Calculated properties

With SevenNet-0 (machine-learned potential), we obtain for MoInO4 (P21/c) a cell volume per atom of 13 Å³/atom.
Calculations on SrCaCr2O8 (C2/m) with DFT-PBEsol yield a cell volume per atom of 14 Å³/atom.
With DFT-r2SCAN, we obtain for M'-type DyO4Ta (remark: not the ground state) a cell volume per atom of 12 Å³/atom. Experiment gives it a volume of 12.36 Å³/atom (diffraction).
With DFT-r2SCAN, we obtain for Cs2TcBr6 (Fm-3m) a cell volume per atom of 34 Å³/atom.
With vdW-DF-cx, we obtain for F6HgKLi (P312) a cell volume per atom of 17 Å³/atom.
With DFT-HSE06, we obtain for N2PbSiTi4 (P2/m) a cell volume per atom of 14 Å³/atom.
Calculations on CuNb2Sb3 (P-4m2) with PET-OMAD-S (machine-learned potential) yield a cell volume per atom of 19 Å³/atom.
Calculations on ordered Sn0.25Si0.75 (Pmmn) with r2SCAN+rVV10 yield a cell volume per atom of 23 Å³/atom.
With DFT-r2SCAN, we obtain for CuPd4 (I4/mmm) a cell volume per atom of 14 Å³/atom.
Calculations on ZrW2O8 (C2/c) with DFT-r2SCAN yield a cell volume per atom of 13 Å³/atom. In the lab, ZrW2O8 (P213) shows a volume of 17.44 Å³/atom (diffraction).
Calculations on Ag2CaS2 (P-3m1) with DFT-HSE06 yield a cell volume per atom of 21 Å³/atom.
Calculations on Ru2TaTi (P4/mmm) with SevenNet-0 (machine-learned potential) yield a cell volume per atom of 15 Å³/atom.
With EAM (force field), we obtain for Ti3Cu4Al2 (P-3m1) a cell volume per atom of 15 Å³/atom.
Calculations on Ba3Sr4 (I4/mmm) with r2SCAN+D4 yield a cell volume per atom of 59 Å³/atom.
With DFT-HSE06, we obtain for Cd2Hg2MgS5 (Imm2) a cell volume per atom of 25 Å³/atom.
Calculations on Ca3Ga4Ni2 (C2/m) with DFT-r2SCAN yield a cell volume per atom of 20 Å³/atom.
Calculations on In2Pd6Sc3Y (Immm) with PET-MAD-S 1.6 (machine-learned potential) yield a cell volume per atom of 18 Å³/atom.
Calculations on Ni4RhTa (F-43m) with DFT-HSE06 yield a cell volume per atom of 12 Å³/atom.
Calculations on Sb2SnSrZn (Cmc2_1) with DFT-r2SCAN yield a cell volume per atom of 30 Å³/atom.
With SevenNet-0 (machine-learned potential), we obtain for Hf2N2V (C2/m) a cell volume per atom of 13 Å³/atom.
With MACE-MPA-0 (machine-learned potential), we obtain for ordered Zr0.75Ti0.25As (P3m1) a cell volume per atom of 20 Å³/atom.
With DFT-PBEsol, we obtain for AuCa3GeIn3Si (P-6) a cell volume per atom of 23 Å³/atom.
Calculations on LaNi9In2 (P4/mbm) with SevenNet-0 (machine-learned potential) yield a cell volume per atom of 14 Å³/atom.
Calculations on B19 PtV with r2SCAN+D3(BJ) yield a cell volume per atom of 14 Å³/atom. In experiments on PtV (P4/mmm), the volume is 14.08 Å³/atom (diffraction).